First-principles data

When FeAl₃O₆ (#8) is calculated with r²SCAN+U, the density ρ is 3.91 g/cm3 and the formation energy with respect to competing phases is 44 meV per atom.
We ran r²SCAN+rVV10 on KPt₃Br₇ (#146) and found that its atomic volume is 27.2 Å^3/atom.
We ran DFT (r2SCAN) on Rb2LiAgCl4 (I-42d) and found that its density ρ is 3.31 g/cm3, its formation energy with respect to competing phases is 30 meV per atom and its cohesion energy is 3.17 eV per atom.
When CrH₂ (#139) is calculated with DFT (r2SCAN), the theoretical E_gap is 0.00 eV.
We ran DFT (r2SCAN) on Ba₂Hg₇Te₈ (#89) and found that its magnetic moment per atom is 0.00 Bohr magnetons per atom.
When MnNi₈Sb (#88) is calculated with DFT-PBE, the density ρ is 9.02 g/cm3, the cohesion energy is 4.52 eV per atom and the electronic DOS g(EF) is 1.15 per eV per atom.
When ScSeBr (#59) is calculated with DD-r²SCANH with spin-orbit coupling, the theoretical E_gap is 2.75 eV.
We ran DFT-PBE on CaLaIO₆ (#163) and found that its atomic volume is 15.1 Å^3/atom.
When Ta₃Fe₂Si₃ (#63) is calculated with DFT (r2SCAN) (remark: the magnetic order is undecided), the magnetic moment per atom is 0.00 Bohr magnetons per atom.
When HfTa₅C₃O (#166) is calculated with r²SCAN+rVV10, the ΔEf is -1.14 eV per atom.
We ran r²SCAN+rVV10 on HgPt₂Te₃ (#164) and found that its magnetic moment per atom is 0.00 Bohr magnetons per atom.
We ran DFT (r2SCAN) on KLi₂AlF₆ (#186) and found that its magnetic moment per atom is 0.00 Bohr magnetons per atom.
We ran r²SCAN+rVV10 on BiOsO4 (C2/c) and found that its atomic volume is 12.4 Å^3/atom.
We ran DFT (r2SCAN) on vacancy-ordered double perovskite Rb₂PtBr₆ (#225) and found that its atomic volume is 32.4 Å^3/atom.
When Th₂OSe₃ (#164) is calculated with r²SCAN+rVV10, the theoretical E_gap is 2.12 eV.
As measured, La3Se4 (I-43d) has a volume of 26.56 Å³/atom (diffraction). When La3Se4 (I-43d) (no spin) is calculated with DFT (r2SCAN), the atomic volume is 26.9 Å^3/atom.
We ran hybrid DFT (HSE06) on HfCuPO (P4/nmm) and found that its ΔEf is -1.71 eV per atom.
We ran r²SCAN+rVV10 on Zr₂AsSe₂ (#166) and found that its magnetic moment per atom is 0.00 Bohr magnetons per atom.
When K₃W₄O₁₂ (#123) is calculated with DFT-PBEsol, the thermal pressure coefficient at room temperature (PBEsol) is 3.11 MPa/K.
When Li₃Ag₃F₁₃ (#2) is calculated with DFT (r2SCAN), the ΔEf is -1.76 eV per atom.
We ran DFT (r2SCAN) on RhCd₂ (#123) and found that its ΔEf is -0.20 eV per atom.
We ran DFT-PBEsol on Sr₂CuF₆ (#4) and found that its magnetic moment per atom is 0.00 Bohr magnetons per atom.
When H2IBrO2 (P-1) is calculated with r²SCAN+D4, the atomic volume is 18.9 Å^3/atom.
When Cs₂AgF₆ (#63) is calculated with DFT-PBEsol (remark: the magnetic order is undecided), the magnetic moment per atom is 0.00 Bohr magnetons per atom.